We ran PBE on La4N2O3 [Pnnm] and found that its volume is 17.8 Å³/atom.
When PrFe2GaP [I4mm] is calculated with LDA (remark: doubtful), the density is 7.747 g/cm³, the mean distance to the nearest neighbour is 2.376 Å, the lattice constant a is 3.931 Å, the lattice constant c is 9.801 Å and the mean distance from the P site to its 4 nearest neighbours is 2.169 Å.
When Hf2N2S [P6_3/mmc, no. 194] is calculated with PBE, the lattice constant a is 3.604 Å, the lattice constant c is 12.82 Å, the density is 9.602 g/cm³ and the mean distance to the nearest neighbour is 2.264 Å.
We ran EAM (force field) on WTaTi [Imma, no. 74] (uniaxially strained by -3.6% along [001]) and found that its energy relative to the unstrained cell is 11.52 meV/atom and its uniaxial stress, positive in tension is -5.523 GPa.
When Ni2CoPtSi4 [Pm, no. 6] is calculated with SevenNet-0 (machine-learned potential) (remark: doubtful: it relaxed to a cell whose proportions differ from the given one's by over 8%), the volume is 12.9 Å³/atom.
When AlInO3 [R32, no. 155] (ε_biax = +1% in the (0001) plane, all other strains zero) is calculated with PBEsol, the mean distance to the nearest neighbour is 1.986 Å, the shortest distance from In to its first shell of neighbours is 2.093 Å and the longest distance from In to its first shell of neighbours is 2.300 Å.
When Ta3Nb [P4/mmm, no. 123] is calculated with LDA (VWN), the density of states within about 0.2 eV of the Fermi level is 1.381 states/eV per atom and the mean Fermi velocity is 5.195 10⁵ m/s.
We ran MACE-MPA-0 (machine-learned potential) on Zn7S4Se3 [R3m, no. 160] ((0001) biaxial strain, ε = +1.2%) and found that its energy relative to the unstrained cell is 2.509 meV/atom and its mean in-plane stress, positive in tension is 1.515 GPa.
When BaSr2Zr3O9 [P-3m1] is calculated with r²SCAN, the formation energy is -3.61 eV/atom.
Measurements on unstrained GaInSe2 (I4/mcm) find a = 8.051, c = 6.317 Å (X-ray diffraction). We ran r²SCAN on TlSe-type GaInSe2 ((100) biaxial strain, ε = -4.5%) and found that its lattice constant c is 6.046 Å, its density is 5.744 g/cm³, its mean distance to the nearest neighbour is 2.566 Å, its shortest distance from Se to its first shell of neighbours is 2.414 Å, its longest distance from Se to its first shell of neighbours is 2.414 Å and its strain normal to the (100) plane is 4.065 %.
Measurements on unstrained CrSb2 (marcasite/loellingite type, Pnnm) find a band gap of 0.16 eV (300 to 550 K, thermal gap, from slope Eg/2kT, resistivity vs temperature). We ran r²SCAN on CrSb2 [Fdd2, no. 43] ((010) biaxial strain, ε = +1.5%) and found that its computed band gap is 0.00 eV.
When MnPtCo6 [P4/mmm, no. 123] is calculated with SevenNet-0 (machine-learned potential), the lowest optical phonon at the zone centre (negative if imaginary) is 76.42 cm⁻¹.
We ran LDA on Al2Ga3InN6 [P3m1, no. 156] and found that its electron effective mass is 0.19 m_e.
We ran r²SCAN on Ga3PAs2 [I-4m2] and found that its formation energy is -0.47 eV/atom.
When Sn4AuPd6Ag [P-3m1, no. 164] is calculated with PET-MAD-S 1.6 (machine-learned potential), the lowest optical phonon at the zone centre (negative if imaginary) is 27.32 cm⁻¹.
In experiments on ZnMgO2 (alloy, P63mc), the band gap is 4.5 eV (film). When ZnMgO2 [P3m1, no. 156] (P = 8 GPa) is calculated with GW (G0W0 from PBE), the computed smallest direct gap is 3.683 eV.
We ran r²SCAN on Ni2Pt2GeSi3 [Pm, no. 6] and found that its density of states within about 0.2 eV of the Fermi level is 0.253 states/eV per atom.
When TaTiLaO6 [P312, no. 149] is calculated with PBE, the lattice constant a is 5.251 Å, the lattice constant c is 5.195 Å, the density is 6.207 g/cm³ and the mean distance to the nearest neighbour is 2.035 Å.
When NbMoSe3Te [P3m1] is calculated with LDA (remark: doubtful: it includes the strain energy of another functional's geometry), the formation energy is -0.65 eV/atom.
We ran MACE-MPA-0 (machine-learned potential) on SnIn3 [Cm, no. 8] (remark: doubtful: it relaxed to a cell whose proportions differ from the given one's by over 8%) and found that its volume is 30.8 Å³/atom.
When a nanosheet of PtS2 is calculated with GFN1-xTB (tight binding), the mean in-plane Young's modulus of the sheet is 50.73 N/m.
We ran PBE on InAl2N3 [Cmc2_1, no. 36] ((001) biaxial strain, ε = +3%) and found that its lattice constant a is 10.13 Å, its lattice constant b is 5.825 Å, its lattice constant c is 5.152 Å, its density is 4.606 g/cm³, its mean distance to the nearest neighbour is 1.975 Å and its shortest distance from N to its first shell of neighbours is 1.920 Å.
When Zr2LaCsO6 [Amm2, no. 38] (uniaxially strained by -3% along [010]) is calculated with HSE06, the computed smallest direct gap is 4.976 eV.
When ZnCd2Te3 [I-4m2, no. 119] ((001) biaxial strain, ε = -3%) is calculated with PW91, the volume is 33.7 Å³/atom.